formula	space group	system	theory	remark	result	measured
Zr2TiS2Se4	C2/m, no. 12	-	r2SCAN+D3(BJ)	-	computed band gap 0.36 eV	-
CaZrO3	-	slab cut parallel to the (010) plane, about 10 Å thick (on the ordered crystal's own axes), with Mg for the outermost Ca	HISS	-	computed band gap 4.84 eV	-
Ti2OF5	Imm2	N substituting for O, 1 in 4	r2SCAN	-	density of states within about 0.4 eV of the Fermi level 0.321 states/eV per atom; spin polarisation near the Fermi level 81.51 %; net spin moment of the cell 3 μB; largest spin moment on one atom 0.406 μB	-
FrKCl2	R-3m, no. 166	neutral Li_i center, 28-atom cell	HISS	-	computed widest gap near the Fermi level 5.705 eV; largest spin moment on one atom 0.038 μB	-
SrMgAgSn2	I-4m2, no. 119	-	BEEF-vdW	-	density of states within about 0.2 eV of the Fermi level 0.229 states/eV per atom	-
Na2LiPSe4	I-4, no. 82	(100)-oriented surface, 3.6 Å film	HSE06	-	mean distance to the nearest neighbour 2.436 Å; distance between the film's outermost nuclei 2.821 Å; shortest distance between two atoms 2.198 Å	-
HfCuSi2	P4/nmm	(100) surface, 3.7 Å film	PBEsol	-	density of states within about 0.2 eV of the Fermi level 0.352 states/eV per atom	-
MgZn2Al3Sb3Te3	Cm, no. 8	-	r2SCAN	-	computed band gap 1.90 eV	-
Y4SiPTeSe	P2/m, no. 10	-	PET-OMat-S (machine-learned potential)	-	transverse speed of sound in a polycrystal 2.884 km/s; elastic Debye temperature 324.0 K	-
SrZnO2	P3121, no. 152	-	HSE06	-	computed widest gap near the Fermi level 3.859 eV; computed gap between filled and empty levels 3.859 eV	SrZnO2 (Pnma): band gap 3.95 eV (nanostructure, optical absorption edge)
Mg2Au9	P-1, no. 2	neutral V_Mg center, 33-atom cell, Mg-rich	r2SCAN+SOC	doubtful: it includes the strain energy of another functional's geometry	formation energy 2.14 eV	-
IrCo4Al5	Cmmm, no. 65	(010)-oriented surface, 10.1 Å film	PBEsol	-	computed band gap 0.00 eV	-
Cu2Cr3AsS8	R-3m	neutral Cr-on-Cu antisite, 28-atom cell	PBEsol	-	density of states within about 0.4 eV of the Fermi level 0.276 states/eV per atom; spin polarisation near the Fermi level 73.85 %; net spin moment of the cell 19.02 μB; largest spin moment on one atom 2.706 μB	-
ordered In0.6Al0.4P0.2As0.8	Imm2, no. 44	(100)-oriented surface, 4.1 Å film	PBEsol	-	ionization potential 5.28 eV	-
B-Nb2O5	C2/c	Y substituting for Nb, 1 in 8	r2SCAN	-	computed widest gap near the Fermi level 1.896 eV; computed gap between filled and empty levels 0.000 eV	undoped Nb2O5 (U3O8 type): band gap 3.3 eV
Mn6FeGaN2	Fm-3m, no. 225	P_N center, 1 in 8	PBEsol+DMFT	-	largest lasting moment of a d shell in the paramagnet 3.170 μB; largest instantaneous moment of a d shell 3.427 μB	-